monoclinic GeP [C2/m] was studied in r²SCAN+rVV10, where its mass per unit volume equals 4.02 g/cc, its E_compound − E_competing phases equals -13 meV/atom and its atomisation energy per atom equals 3.82 eV atom⁻¹. Experimentally, GeP (tetragonal high-pressure phase (distorted NaCl), quenched, I4mm) has a density of 4.9 g/cm³ (X-ray density). Within r²SCAN+rVV10, the (40-1) surface of Bi4Te5Se [Cm] is found to have a γ_surf of 0.34 J/m^2. the (001) Pd2Au surface [C2/c] (slab: large) was studied in r2SCAN, where its ΔE_O* (r2SCAN) equals 1.76 eV. Ho2Hf2O7 [Fd-3m] was studied in HSE06 (remark: 4f levels left out), where its computed band gap Eg equals 4.56 eV. Within r2SCAN, the (110) surface of Ti2ZnAl [P4/mmm] is found to have a vacuum work function of 3.96 eV. CdIn2SnAs4 [I-42m] was studied in HSEsol, where its magnetization M equals 0.00 Bohr magnetons per atom. Within r2SCAN, the (0001) Ta3C2 surface [P-3m1] is found to have a γ_surf of 2.58 J/m^2. AgMgGaTe3 [C222_1] was studied in r2SCAN, where its computed min. direct gap equals 1.30 eV. Within r2SCAN, the (010) surface of Sr16SnSi7O32 [P1] is found to have a γ_surf of 0.84 J/m^2. Fe3Ir13 [Amm2] was studied in r2SCAN, where its B0 equals 321 GPa. the (310) Re2Fe3Al4 surface [C2/m] was studied in r2SCAN, where its vacuum work function equals 4.72 eV. Mg3ZnO4 [Pm-3m] was studied in G0W0 from r²SCAN (with r²SCAN's spin-orbit coupling added), where its computed direct bandgap Eg,dir (G0W0 with SOC) equals 6.41 eV and its computed Eg,dir − Eg (G0W0+SOC) equals 1.27 eV. TiRh2Cu [P4/mmm] was studied in the RPA on formation and cohesion (on r²SCAN's orbitals) (remark: from hcp Ti), where its formation energy in the random phase approximation equals -0.52 eV atom⁻¹. double perovskite Ca2FeWO6 was studied in r²SCAN+U, where its mass per unit volume equals 5.85 g/cc and its E_compound − E_competing phases equals -13 meV/atom. Within r2SCAN, PrSi2 [I41/amd] is found to have a mean atomic volume of 21.2 Å³/atom. Within r²SCAN+rVV10, SbN [P3m1] is found to have a ΔEf of 0.59 eV atom⁻¹. Within r²SCAN+rVV10, Mg2SeS [I-42d] is found to have a mean atomic volume of 24.2 Å³/atom. Within r²SCAN+rVV10, TiNiSi-type LaPdSn is found to have a magnetization M of 0.00 Bohr magnetons per atom. Y3O [R-3c] was studied in r2SCAN, where its ΔEf equals -1.51 eV atom⁻¹. Within r2SCAN, Nb2SnC MAX phase [P6_3/mmc] is found to have a mean atomic volume of 15.9 Å³/atom. Within r2SCAN, MnNb2O6 [Pbcn] is found to have a magnetization M of 0.00 Bohr magnetons per atom. Within HSE06, Er2Sn2O7 [Fd-3m] is found to have a ΔEf of -2.68 eV atom⁻¹. Nb3Se2 [I4/mmm] was studied in vdW-DF3-opt2, where its mean atomic volume equals 19.4 Å³/atom. hexagonal Mg3BN3 (compare: mixture) was studied in LDA, where its V_LDA equals 11.99 Å³/atom and its formation energy in the local density approximation equals -1.075 eV atom⁻¹. Experimentally, it has a volume of 12.46 Å³/atom (diffraction).